Calculated properties

When FeCo4 (I4/mmm) is calculated with LAK, the calculated band-gap energy is 0.00 eV. We ran r2SCAN meta-GGA on monoclinic In2GaAlP4 (Cm) (with the lattice vectors of In2GaAlAs4) and found that its calculated band-gap energy is 1.05 eV. Experiment gives unstrained Al0.25Ga0.25In0.5P (alloy, F-43m) a band gap of 2.25 eV (disordered alloy, at direct-indirect crossover composition). We ran DFT (PBEsol) on NaCl-type rubidium hydride (-0.75% (001) biaxial strain) and found that its calculated band-gap energy is 2.68 eV. Measurements on unstrained RbH (Fm-3m) find a band gap of 4.91 eV (powder, optical transmission). When orthorhombic NbWO4 (Cmmm) (under uniaxial strain of -2.4% in the [100] direction, other dimensions fixed) is calculated with DFT (PBEsol), the calculated band-gap energy is 0.00 eV. When NiAs-type chromium monotelluride (-1% uniaxial strain parallel to [11-20]) is calculated with HSE06 hybrid DFT, the calculated band-gap energy is 0.00 eV. In the lab, unstrained CrTe (B8_1 (NiAs type), P63/mmc) shows a band gap of 0 eV (metallic, no gap). When orthorhombic Os2Si3 (osmium sesquisilicide) (Pbcn) (-1.5% (001) biaxial strain) is calculated with PBE0@PBE, the calculated band-gap energy is 1.76 eV. Measurements on unstrained Os2Si3 (Pbcn) find a band gap of 2.3 eV (direct, approximate). When MoO2 (I4/m) is calculated with DFT (PBE), the calculated band-gap energy is 0.00 eV. When Ga4Se3S (P3m1) is calculated with HSEsol, the calculated band-gap energy is 1.68 eV.